Calculated properties

NiCuSe2 (P-1) | r2SCAN | heat of formation: -0.26 eV/atom
Zn5SeS4 (I-4m2) | r2SCANh | net magnetic moment μ: 0.00 μB per atom
pyrochlore indium germanate | HSE06 | theoretical E_gap: 3.09 eV; vs measured: In2Ge2O7 (C2/m): band gap 4.43 eV
zinc-blende gallium antimonide | r2SCAN+rVV10 | crystallographic density D_x: 5.59 g/cm3 | ΔE vs. competing phases: -206 meV atom⁻¹ | energy of cohesion: 3.12 eV/atom; vs measured: density 5.614 g/cm³ (zincblende), cohesive energy 139 kcal/mol, or 3.01 eV per atom (four-coordinate structure)
Mn6N (C2/m) | r2SCAN | E(lowest non-altermagnetic order) − E(lowest altermagnetic order): -49.3 meV per magnetic atom
bixbyite-type iron(III) oxide | HSE06 | cell volume per atom: 10.3 Å³/atom; vs measured: Fe2O3 (R-3c): volume 10.06 Å³/atom (diffraction)
Pd3Se2 (R32) | r2SCAN | G: 33 GPa | Young's modulus: 89 GPa
Zn2GdLiGe2 (P63/mmc) | r2SCAN (remark: the magnetic order is undecided) | net magnetic moment μ: 1.19 μB per atom
Re2Be (I4/mcm) | r2SCAN+DMFT at 600 K with a fixed double counting, paramagnetic | E_g (DMFT, paramagnetic): 0.0 eV | effective mass enhancement from dynamical mean-field theory: 1.08 | instantaneous on-site magnetic moment m_inst (DMFT): 1.659 μ_B
Li2Si2O5 (Ccc2) | r2SCAN+rVV10 | crystallographic density D_x: 2.48 g/cm3 | ΔE vs. competing phases: 1 meV atom⁻¹ | energy of cohesion: 5.87 eV/atom; vs measured: density 2.454 g/cm³ (orthorhombic)
Cr4Cu3LaO12 (Im-3) | r2SCAN+U | cell volume per atom: 9.8 Å³/atom
Ga4SbAs3 (P-43m) | r2SCAN+rVV10 | theoretical E_gap: 0.46 eV; vs measured: GaAs0.75Sb0.25 (alloy, F-43m): band gap 1.08 eV (film, 300 K, photoemission)
LiMo3O13P3 (P21/m) | r2SCAN+U | net magnetic moment μ: 0.10 μB per atom
CuHfGeAs (P4/nmm), (113) surface | r2SCAN | E_surf: 1.36 J/m^2
MoTaN (P4/nmm) | r2SCAN+DMFT at 600 K | DMFT magnetic-ion character of the band-edge states (lesser of the two edge values, 0 if there is no gap or a broad band defines it): 0.00 %
AlFeNi2 (Fm-3m) | r2SCAN | cell volume per atom: 11.6 Å³/atom